First-principles data

## tetragonal strontium titanium oxide (SrTiO3) in P4mm, no. 99
DFT (PBE) results
energy relative to the Amm2 structure: 0.30 meV/atom

## beta-Si3N4 in P6_3/m, no. 176, starting from the P63 structure
DFT (r2SCAN) results
theoretical smallest direct gap: 5.130 eV
observed: Si3N4 (cubic spinel, Fd-3m): band gap = 4.8 eV (powder, soft X-ray absorption and emission spectroscopy)

## NiAl in P-6m2
DFT (r2SCAN) results
theoretical band gap: 0.00 eV
observed: NiAl (CsCl structure, Pm-3m): band gap = 0 eV (metallic, no gap)

## tetragonal Ca3SbVO7 in I4mm, no. 107
DFT (PBE) results
net magnetic moment: 0.14 μB per atom

## hexagonal SnSSe in P6_3mc, no. 186
PBE+D3(BJ) results
remark: without LO-TO splitting
highest zone-center phonon frequency: 316 cm⁻¹

## tetragonal lead strontium niobium oxide (PbSrNb2O6) in P4/mmm, no. 123
DFT (r2SCAN) results
density of states within about 0.2 eV of the Fermi level: 0.306 states/eV per atom

## tetragonal CsSbNb2O7 in P4/mmm, no. 123
HSE06@PBE results
theoretical band gap: 3.32 eV

## monoclinic nickel hafnium oxide (Ni2HfO4) in P2_1, no. 4
PBE+U results
largest spin moment on one atom: 1.820 μB

## tetragonal Ti2PdZn intermetallic in P4/mmm, no. 123, biaxial ε_∥ = -1%, (001) plane
MACE-MPA-0 (machine-learned potential) results
lowest optical phonon at the zone centre (negative if imaginary): 105.5 cm⁻¹

## monoclinic PaOBr3 in C2/m, no. 12
hybrid DFT (HSE06) results
theoretical smallest direct gap: 3.148 eV

## YLuAl2O6 in I-42m
DFT (PBE) results
volume: 10.1 Å³ per atom

## monoclinic lanthanum lutetium aluminum oxide (La2LuAlO6) in C2/m, no. 12, [010] axis strained uniaxially by -2.4%
optB88-vdW results
hole mass (harmonic mean over directions): 1.313 m_e

## hexagonal AgAl intermetallic in P-6m2, no. 187
MACE-MPA-0 (machine-learned potential) results
volume: 16.9 Å³ per atom
observed: AgAl (R-3m): volume = 17.18 Å³/atom (diffraction)

## Ta2Al3C4 in P63/mmc
PET-OMAD-S (machine-learned potential) results
shear modulus (Hill average): 145.5 GPa
Young's modulus (Hill average): 355.8 GPa
elastic constant C11: 410.4 GPa
elastic constant C12: 151.5 GPa
elastic constant C13: 113.9 GPa
elastic constant C33: 356.0 GPa

## monoclinic copper scandium aluminum oxide (Cu2ScAlO4) in P2/m, no. 10
hybrid DFT (HSE06) results
theoretical band gap: 3.43 eV

## monoclinic SnGe7Si4 in Cm, no. 8
MACE-MPA-0 (machine-learned potential) results
remark: without LO-TO splitting
highest zone-center phonon frequency: 397 cm⁻¹

## rhombohedral CdGeO3 in R-3c, no. 167
MACE-MPA-0 (machine-learned potential) results
remark: without LO-TO splitting
highest zone-center phonon frequency: 674 cm⁻¹

## hafnium zirconium selenide (HfZrSe4), nanosheet, +2% in-plane biaxial strain
HSE06@PBE results
electron affinity: 4.63 eV

## BeBrCl in Ima2
GLLB-SC results
mean electron effective mass: 0.54 electron masses

## monoclinic zirconium iodide (ZrI4) in P2/c, no. 13
DFT-LDA results
remark: doubtful: it includes the strain energy of another functional's geometry
formation energy: -1.30 eV per atom
observed: ZrI4 (phase not stated): formation enthalpy = -481.6 kJ/mol (298 K)

## gallium telluride (GaTe), nanosheet
DFT (r2SCAN) results
remark: without LO-TO splitting
highest zone-center phonon frequency: 290 cm⁻¹

## orthorhombic CrFePtNi intermetallic in Pmm2, no. 25
MACE-MPA-0 (machine-learned potential) results
formation energy: -0.08 eV per atom

## hexagonal yttrium manganese tin germanide (YMn6Sn4Ge2) in P6/mmm, no. 191
DFT (PBE) results
density of states within about 0.4 eV of the Fermi level: 0.560 states/eV per atom
spin polarisation near the Fermi level: -11.74 %
largest spin moment on one atom: 2.158 μB
observed: ordered moment = 2.19 μB (hexagonal, Ge on 2c, single crystal, for Mn, 1.5 K, single-crystal neutron diffraction)

## orthorhombic PdNi2 intermetallic in Immm, no. 71, [001] axis strained uniaxially by +0.75%
WC results
density of states within about 0.2 eV of the Fermi level: 1.718 states/eV per atom
mean Fermi velocity: 2.288 10⁵ m/s
spin polarisation near the Fermi level: -82.69 %
largest spin moment on one atom: 0.772 μB